With GFN1-xTB (tight binding), we obtain for Ga5N6Sc (space group Cm) (remark: without LO-TO splitting) a highest phonon wavenumber at q = 0 (without LO–TO splitting) of 571 cm⁻¹.
In experiments on unstrained Mn2Sb (Cu2Sb type, P4/nmm), the ordered moment is 3.87 μB (for Mn, M(II) site). With r2SCAN, we obtain for Cu2Sb-type Mn2Sb (uniaxial ε_[001] = +3%, ε⊥ = 0) a mean density of states in a window of roughly ±0.4 eV centred on EF of 0.598 states/eV per atom and a highest spin moment of any atom of 3.859 Bohr magnetons.
Calculations on BrGa2P (space group R3m) with LDA (remark: without LO-TO splitting) yield a highest phonon wavenumber at q = 0 (without LO–TO splitting) of 397 cm⁻¹.
Calculations on ordered Ca2Sb0.5As0.5 (space group I4mm) with MACE-MPA-0 (machine-learned potential) yield an E_f of -0.89 eV/atom.
Measurements on Ni (Fm-3m) find an ordered moment of 0.62 μB (for Ni, neutron scattering). With PBEsol, we obtain for fcc Ni a mean density of states in a window of roughly ±0.2 eV centred on EF of 1.720 states/eV per atom, a mean Fermi velocity ⟨vF⟩ of 2.803 10⁵ m/s, a degree of spin polarisation around EF of -79.53 % and a highest spin moment of any atom of 0.680 Bohr magnetons.
Calculations on Cl6Cs4Zn (space group Im-3m) (external pressure of 4.5 GPa) with PBEsol yield a static relative permittivity of 5.4.
Calculations on AsAuGdSb (space group P4/nmm) with PBE+U yield a calculated lowest unoccupied minus highest occupied band energy on the Brillouin-zone sampling grid (can exceed the band gap, 0 if smaller than 0.1 eV) of 0.00 eV.
Calculations on HfOS (space group P213) with PBE yield an average volume per atom of 15.5 Å^3/atom.
As measured, Si0.5Ge0.5 (alloy, amorphous) has an optical gap of 1.45 eV (film, hydrogenated a-Si,Ge:H, about 50 at.% Ge, glow discharge, Tauc plot). Calculations on ordered Si0.5Ge0.5 (space group C2/c) with PBEsol yield a calculated energy gap of 0.43 eV.
Calculations on ordered Ge0.75Si0.25 (space group P-4m2) (uniaxially strained by -1% along [001]) with r2SCAN yield an average volume per atom of 22.1 Å^3/atom.
Calculations on Al4GaN6Y (space group Cm) with PBE yield a conduction-band effective mass of 0.29 m₀.
With PBEsol, we obtain for RbLiTa2O6 (space group Pmm2) an average volume per atom of 12.8 Å^3/atom.